Computed values

Sn2AlCuP4 in I-4, no. 82; r2SCAN; V/N: 22.0 Å^3/atom
NiAcGe3 in I4mm, no. 107; r2SCAN; r2SCAN electron-phonon resistivity at room temperature in the lowest-resistivity direction: 10.58 μΩ cm; resistivity anisotropy ρ_max/ρ_min (r2SCAN): 3.58; electron-phonon resistivity at 77 K in the Ziman approximation: 2.29 μΩ cm; temperature coefficient of resistivity (TCR) due to electron-phonon scattering at room temperature, calculated with r2SCAN: 0.358 % per K; Drude momentum relaxation time at room temperature calculated with r²SCAN: 15.8 fs; r2SCAN plasma frequency: 4.71 eV
NiLiSb in F-43m, no. 216; r2SCAN; solar absorptance of a flat surface: 29 %; plasmonic quality factor −ε1/ε2 at 633 nm: 1.22; reflectivity at 633 nm: 69 %; T_vis (daylight, 10 nm thick film): 53 %; polarised reflectance contrast ΔR at 633 nm: 0 points; average interband ε2 from 800 to 2500 nm: 14.3
cubic sodium tantalate in Pm-3m, no. 221; r²SCAN+rVV10; V/N: 12.2 Å^3/atom; vs expt.: volume = 12.15 Å³/atom (diffraction)